Simulation summary

Calculations on the cerium zinc antimonide Ce2ZnSb4 [P-4m2] with r2SCAN yield a ΔEf of -0.88 eV per atom.
With r2SCAN+rVV10, we obtain for GaPSi [Imm2] a shear modulus of 61 GPa and a Young's modulus (Y) of 149 GPa.
With MPB, on r2SCAN, we obtain for the strontium magnesium tantalum oxide Sr3MgTa2O9 [P-3m1] (gap: own) a shortest anomalous-dispersion wavelength λ_min of a waveguide of 672 nm.
Calculations on a (110)-oriented surface of nickel niobium oxide NiNb2O6 [C2/c] with r2SCAN+U yield a surface energy per unit area of 0.49 J/m2.
Calculations on the barium zinc sulfide BaZnS2 [Pnma] with r2SCAN+rVV10 yield a maximum directional lattice thermal conductivity at 300 K from the Boltzmann transport equation with r2SCAN of 2.07 W/(m·K).
Calculations on the (321) surface of C5N4 [I-43m] with r2SCAN yield a surface energy per unit area of 0.09 J/m2.
With r2SCAN+rVV10, we obtain for BiCuTe2 [Pnma] a lattice thermal conductivity κa at 300 K from r2SCAN BTE calculations of 1.14 W/(m·K), a b-axis lattice thermal conductivity at 300 K from the Boltzmann transport equation with r2SCAN of 1.80 W/(m·K), a lattice thermal conductivity along the c axis at 300 K (BTE, r2SCAN) of 0.66 W/(m·K), a κ-weighted median phonon MFP (r2SCAN, BTE, 300 K) of 43.1 nm, a lattice contribution to the thermal conductivity at 300 K (directional average, single isotope per element, r2SCAN + BTE) of 1.21 W/(m·K) and a four-phonon (4ph) share of scattering among the phonons responsible for heat transport at 300 K from the Peierls–Boltzmann equation in r2SCAN of 15.0 %.
Calculations on CdInAsS [Pmn21] (temperature: 300) with HSE06 yield a HSE06 BTE lattice thermal conductivity κL in the best-conducting direction at 300 K of 13.79 W/(m·K), an isotropic average of κl at 300 K in the absence of isotopic disorder (HSE06 Boltzmann transport calculation) of 12.78 W/(m·K), a 4-phonon scattering normalised by total scattering for heat-transporting modes at 300 K (phonon Boltzmann equation, HSE06 hybrid DFT) of 20.2 %, a HSE06 BTE mean free path Λ50 at 50% thermal conductivity accumulation at 300 K of 268.3 nm, a lattice thermal conductivity κa at 300 K (Boltzmann transport, HSE06 hybrid functional) of 13.79 W/(m·K) and a bb component of the lattice thermal conductivity tensor at 300 K (BTE with HSE06 force constants) of 11.37 W/(m·K).
Calculations on the (11-20) surface of CdGaSbTe [R3m] with r2SCAN+rVV10 yield an ionization energy of 5.11 eV.
With r2SCAN, we obtain for the potassium sodium arsenide K2NaAs [P6_3/mmc] a ΔEf of -0.52 eV per atom.
With r2SCAN+U, we obtain for BaGd2NiO5 [Immm] a computed band gap Eg of 2.64 eV.
Calculations on Ho2S2Se [Immm] with r2SCAN, quasi-harmonic to first order yield a mean linear thermal expansion coefficient at 300 K from r2SCAN of 7.4 10⁻⁶/K, a mean αL (r²SCAN, 300–1000 K) of 7.8 10⁻⁶/K, a r2SCAN Grüneisen parameter γ at 300 K of 0.84 and an isochoric temperature derivative of pressure at 300 K from r2SCAN of 1.20 MPa/K.
With r2SCAN, we obtain for LaMg4Ni [Pmma] a r2SCAN resistivity of a square wire of width 8 nm at 300 K, including any spin-orbit correction of 46.4 uOhm cm, an electron Drude lifetime τD at T = 300 K from r2SCAN, with spin–orbit correction if any of 10.3 fs, a phonon contribution to the resistivity at 77 K from Ziman's formula with the r2SCAN functional and any spin-orbit coupling (SOC) correction of 7.85 uOhm cm, a plasma frequency (r2SCAN, with any SOC correction) of 3.34 eV, a (1/ρ)(dρ/dT) of the phonon-limited resistivity at 300 K in r2SCAN with any SOC correction of 0.354 % per K and a ratio of worst-direction to best-direction resistivity in r2SCAN, after any SOC correction of 1.79.
As measured, PdTe2 (P-3m1) has a plasma energy of 4.5 eV (roughly, in the basal plane, at a low temperature, from the optical conductivity's spectral weight, on a single crystal). Calculations on CdI2-type PdTe2 with r2SCAN, from the Fermi surface yield an average plasma frequency ωp of 5.60 eV.
With r2SCAN, we obtain for the praseodymium gallium carbide PrGaC [C2/m] (remark: 4f moments left out) a magnetic moment per atom of 0.00 μB per atom.
Calculations on the holmium tungsten boride Ho3WB7 [Cmcm] with r2SCAN yield a density of 9.69 g/cm^3, a signed distance to the hull of all other phases (positive above) of -16 meV per atom and a total DOS at the Fermi energy of 0.12 per eV per atom.
Calculations on the Ni-Ru-Al compound NiRu3Al4 [Pmmm] with r2SCAN yield a bulk modulus of 209 GPa.
Calculations on the (001) surface of V5C2 [C2/m] with r2SCAN yield a surface energy per unit area of 3.03 J/m2.
With r2SCAN, we obtain for a (11-3)-oriented surface of calcium molybdenum oxide Ca3MoO6 [P2_1/c] a surface energy per unit area of 1.06 J/m2.
With r2SCAN+U, we obtain for Cu3MgFe2O8 [C2/m] a bulk modulus of 185 GPa.
With r2SCAN+U with the gap of HSE06, with independent particles, we obtain for the neodymium copper iron oxide NdCu3Fe4O12 [Im-3] a film k at 365 nm of 0.82 and a n_film(365 nm) of 2.17.
Calculations on the copper hafnium telluride Cu4HfTe4 [P-43m] with r2SCAN (remark: without LO-TO splitting) yield a highest phonon wavenumber at q = 0 (without LO–TO splitting) of 224 cm^-1.
With vdW-DF3-opt2, we obtain for TaNb3Te8 [P-6m2] an average volume per atom of 26.2 Å3/atom.
With r2SCAN, we obtain for the zinc aluminum telluride ZnAl2Te4 [I-4] a lattice thermal conductivity κa at 300 K from r2SCAN BTE calculations of 6.00 W/(m·K), a b-axis lattice thermal conductivity at 300 K from the Boltzmann transport equation with r2SCAN of 6.00 W/(m·K), a lattice thermal conductivity along the c axis at 300 K (BTE, r2SCAN) of 6.56 W/(m·K), a κ-weighted median phonon MFP (r2SCAN, BTE, 300 K) of 99.7 nm, a lattice contribution to the thermal conductivity at 300 K (directional average, single isotope per element, r2SCAN + BTE) of 6.39 W/(m·K) and a four-phonon (4ph) share of scattering among the phonons responsible for heat transport at 300 K from the Peierls–Boltzmann equation in r2SCAN of 8.1 %.
With r2SCAN+rVV10, we obtain for ordered ZnTe0.8S0.2 [Imm2] an average volume per atom of 26.2 Å3/atom.
Calculations on RhSi [Pnma] with r2SCAN yield an electrical resistivity due to phonon scattering at 300 K in the direction of highest conductivity (r²SCAN plus any spin-orbit coupling correction) of 24.91 uOhm cm.
With r2SCAN, from the optical spectrum, we obtain for Fe5Al6 [Immm] a free-carrier plasma frequency ωp of 2.23 eV.
Calculations on MgMoN2 [P63/mmc] with a model fitted to full electron-phonon transport (PBEsol, on bands fitted to HSE06's, with spin-orbit coupling) yield an optimal orientation-averaged n-type S²σ from a model fitted to full e-ph matrix elements of 53 μW/(cm K²).
With r2SCAN+rVV10, we obtain for Mo5Cr11 [Pm] an average volume per atom of 13.6 Å3/atom.
With r2SCAN, we obtain for the calcium lead selenide Ca3PbSe4 [Pmmm] a density of 4.92 g/cm^3, a signed distance to the hull of all other phases (positive above) of 15 meV per atom and a cohesive energy per atom of 4.29 eV per atom.
With r2SCAN, intrinsic part, bands filled at 300 K, we obtain for the cobalt palladium telluride CoPd2Te2 [Ibam] a spin-Hall conductivity (SHC) at the r²SCAN level of 180 ħ/e S/cm and a σSH (r2SCAN, spin ∥ spin current) of 76 ħ/e S/cm.
Calculations on Au2SnF8 [P-1] with r2SCAN+rVV10 yield a ΔEf of -1.76 eV per atom.